{"formula": "GaSrGeH", "sg": "P3m1", "xc": "r2SCAN+rVV10", "average volume per atom [Å^3/atom]": 18.9}
{"formula": "TaSi2", "sg": "Cmcm", "xc": "r2SCAN", "average volume per atom [Å^3/atom]": 14.9, "measured": "TaSi2 (P6422): volume 14.47 Å³/atom (diffraction)"}
{"formula": "TiNaCsO3", "sg": "Cmcm", "xc": "r2SCAN", "average volume per atom [Å^3/atom]": 15.8}
{"formula": "spinel In2CdSe4", "sg": "Fd-3m", "xc": "r2SCAN+rVV10", "average volume per atom [Å^3/atom]": 26.4}
{"formula": "Ta3AgO8", "sg": "C2/c", "xc": "r2SCAN", "average volume per atom [Å^3/atom]": 12.5}
{"formula": "HgCuBa2O5", "sg": "P4/mmm", "xc": "r2SCAN", "average volume per atom [Å^3/atom]": 15.3}
{"formula": "TiBaSi3O9", "sg": "P-6c2", "xc": "r2SCAN", "average volume per atom [Å^3/atom]": 13.4, "measured": "volume 13.31 Å³/atom (diffraction)"}
{"formula": "PdPS", "sg": "C2/c", "xc": "r2SCAN+rVV10", "average volume per atom [Å^3/atom]": 18.1}